Simulation summary

* orthorhombic Cr$_{3}$C$_{2}$: BEEF-vdW lattice constant a 5.484 Å, lattice constant b 2.794 Å, lattice constant c 11.466 Å [observed: a = 5.533, b = 2.829, c = 11.472 Å (diffraction, on the paper's own axes)]
* BaHgSe$_{2}$ (Pmc2$_{1}$): r2SCAN+D4 volume 31.4 Å³/atom [observed: volume = 30.76 Å³/atom (153 K, diffraction)]
* Nb$_{5}$Ga$_{3}$ (I4/mcm): BEEF-vdW formation energy -0.31 eV/atom [observed: formation enthalpy = -212 kJ/mol (powder, high-temperature direct synthesis calorimetry)]
* monoclinic CuF$_{2}$: HSEsol volume 11.3 Å³/atom [observed: volume = 11.45 Å³/atom (diffraction)]
* Cs$_{3}$Sb$_{2}$Br$_{9}$ (P$\bar{3}$m1): PBE+D3 volume 37.6 Å³/atom [observed: volume = 37.80 Å³/atom (diffraction)]
* Na$_{2}$Ti$_{3}$O$_{7}$ (P2$_{1}$/m): RPBE lattice constant a 8.775 Å, lattice constant b 3.840 Å, lattice constant c 9.348 Å, cell angle β 101.73 degrees
* LaPO$_{4}$ (P2$_{1}$/c): BLYP electronic permittivity 3.45
* B2 TiCo: DFT (LDA) elastic constant C33 237 GPa, elastic constant C44 59.2 GPa, elastic constant C66 59.2 GPa [observed: C44 = 68 GPa (rectangular parallelepiped resonance)]